Simulation summary

## α-thallium metal
rev-vdW-DF2 results
cell volume per atom: 30 Å^3/atom
experiment: volume 28.04 Å³/atom (5 K, diffraction)

## filled skutterudite Ru4LaP12
MS2 results
magnetization M: 0.0 μ_B/atom